DFT results

Within r²SCAN, orthorhombic rubidium perchlorate is found to have a mean atomic volume of 16.7 Å³ per atom. When RbClO4 (Pnma) is measured, the volume is 16.82 Å³/atom (diffraction).

TiNb5Ir2 intermetallic (P-4m2, #115) was studied in r²SCAN, where its mean atomic volume equals 16.8 Å³ per atom.

Within r²SCAN, La3Co2Cu intermetallic (P21/c, #14) is found to have a mean atomic volume of 23.0 Å³ per atom.

AcNpO4 (actinium neptunium oxide) (C2/c, #15) was studied in r2SCAN+U, where its mean atomic volume equals 15.7 Å³ per atom.